Simulation summary

At the DFT-HSE06 level, a sheet of 3R-MoS2 (R3m) (2 layers) (remark: doubtful: the step to a band edge, which was taken from another method's bands, may not hold here) shows a calculated energy gap of 1.81 eV.
At the PBE0@PBE level, a (11-20)-oriented surface of AlGaN2 (P3m1, #156) (thickness t = 7.9 Å) shows a calculated energy gap of 4.01 eV.
According to DFT (LDA), the (110) surface of InN (F-43m) (3.6 Å film) has a calculated energy gap of 1.17 eV. Experiment gives bulk InN (zincblende, F-43m) a band gap of 0.61 eV (direct).
At the DFT (LDA) level, a (100)-oriented surface of GaInS3 (C2/m, #12) (thickness t = 8.0 Å) shows a calculated energy gap of 1.30 eV. Experimentally, bulk GaInS3 (P61) has a band gap of 2.73 eV (imaging spectroscopic ellipsometry).
At the DFT-PBE level, N2OSiTi (Cc, #9) shows a calculated energy gap of 2.43 eV.
According to DFT (LDA), a (110)-oriented surface of InN2Sc (P4/mmm, #123) (thickness t = 4.6 Å) (remark: doubtful: the gap is so narrow that the bands may be crossed or inverted) has a calculated energy gap of 0.04 eV.
According to PBEsol+SOC, a 2D form of berndtite (stannic sulfide) (P-3m1, #164) (number of layers: 1) has a calculated energy gap of 1.49 eV. Experiment gives SnS2 (P-3m1) a band gap of 2.27 eV (monolayer).
According to DFT (LDA), a 2D form of ClINi (R3m, #160) (number of layers: 1) has a calculated energy gap of 0.00 eV.
At the HSEsol level, half-Heusler GeHfPt shows a calculated energy gap of 1.57 eV.
According to DFT-PBE, a (11-20)-oriented surface of rhodium monogermanide (RhGe) (P6_3mc, #186) (thickness t = 7.4 Å) has a calculated energy gap of 0.00 eV. Experiment gives bulk RhGe (P213) a band gap of 0 eV (metallic, no gap).
According to WC, a (110)-oriented surface of C2TaV (P4/mmm, #123) (thickness t = 4.3 Å) has a calculated energy gap of 0.00 eV.
According to PBE+D3, a (010)-oriented surface of MgO4Zn3 (Cm, #8) (thickness t = 6.5 Å) has a calculated energy gap of 1.84 eV. Experiment gives MgO4Zn3 (alloy, P63mc) a band gap of 3.83 eV (film, optical absorption).